## ordered In$_{0.4}$Al$_{0.6}$P$_{0.2}$As$_{0.8}$ [Imm2, orthorhombic]
HLE17 results
computed E$_{gap}$: 1.36 eV

## Cr3NbZr2N6 [P3m1]
GGA-PBEsol results
computed E$_{gap}$: 0.00 eV

## ordered IrSbTe$_{0.25}$S$_{0.75}$ [R3, rhombohedral], on the lattice of Ir4Bi4TeS3
HSE results
computed E$_{gap}$: 1.64 eV

## C10H4Br4N2 [Cc], at 4 GPa
HSE06+D3(BJ) results
computed E$_{gap}$: 3.87 eV

## ordered GeSe$_{0.25}$Te$_{0.75}$ [Pmc2$_{1}$, orthorhombic], +3% biaxial strain in the (001) plane, other dimensions held
GW (G0W0 from r2SCAN) results
computed E$_{gap}$: 0.75 eV

## RuO$_{4}$ [C2/c, monoclinic], -1% biaxial strain in the (100) plane
vdW-DF results
computed E$_{gap}$: 2.30 eV

## HgIn4As4Te [R3m]
GGA-PBEsol results
computed E$_{gap}$: 0.00 eV

## ordered Ta$_{0.6}$Nb$_{0.4}$C [Immm, orthorhombic], +0.75% biaxial strain in the (010) plane
r2SCAN-L results
computed E$_{gap}$: 0.00 eV

## Ni3Ag [Pmm2]
HSEsol results
computed E$_{gap}$: 0.00 eV

## HgCoC$_{4}$N$_{4}$Se$_{4}$ [I-4, tetragonal]
WC results
remark: doubtful: the k-points may have missed a band edge, or a crossing of bands
computed E$_{gap}$: 0.95 eV

## HgCN2 [P21/c], -1.5% biaxial strain in the (001) plane
DFT-LDA results
computed E$_{gap}$: 1.93 eV

## Ru3IrNiAl5 [P4mm]
r2SCAN+rVV10 results
computed E$_{gap}$: 0.00 eV

## Np$_{2}$Pd$_{2}$In [P4/mbm, tetragonal]
MS-B86bl results
remark: not the ground state
computed E$_{gap}$: 0.00 eV

## SrCa4Ag5 [P4/mmm], +1% biaxial strain in the (001) plane, other dimensions held
HISS results
computed E$_{gap}$: 0.00 eV

## Ga2Sc3N5 [C2/m], +3% biaxial strain in the (010) plane
r2SCAN0 results
computed E$_{gap}$: 3.29 eV

## AuCu$_{2}$GaS$_{4}$ [I-42m, tetragonal], -1% biaxial strain in the (001) plane
PBEsol+DMFT results
computed E$_{gap}$: 0.00 eV

## SbGaO3 [R3m]
vdW-DF-cx+U+SOC results
computed E$_{gap}$: 2.47 eV

## ordered TaPdAl$_{0.5}$In$_{0.5}$ [P-4m2, tetragonal]
GGA-PBEsol results
computed E$_{gap}$: 0.29 eV

## PtMn [P4/mmm, tetragonal], +1.5% uniaxial strain along [100]
HSE results
computed E$_{gap}$: 0.00 eV
measured: unstrained PtMn (P4/mmm): band gap = 0 eV (metallic, no gap)

## ordered In$_{0.5}$Ga$_{0.5}$Se$_{0.875}$Te$_{0.125}$ [P3m1, trigonal]
TM results
computed E$_{gap}$: 0.56 eV

## Sc$_{2}$CoAl$_{4}$Ge$_{2}$ [I4/mmm, tetragonal], -3.6% biaxial strain in the (100) plane, other dimensions held
HSE results
computed E$_{gap}$: 0.00 eV

## BaCa$_{2}$MgSi$_{2}$O$_{8}$ [P-3m1, trigonal]
MGGAC results
computed E$_{gap}$: 6.17 eV

## Ca$_{3}$YNP$_{2}$ [Immm, orthorhombic], on the lattice of Ca3LaNP2
HSE results
computed E$_{gap}$: 1.46 eV

## ordered Cd$_{0.2}$Hg$_{0.8}$S$_{0.6}$Te$_{0.4}$ [Imm2, orthorhombic]
HSE results
computed E$_{gap}$: 0.27 eV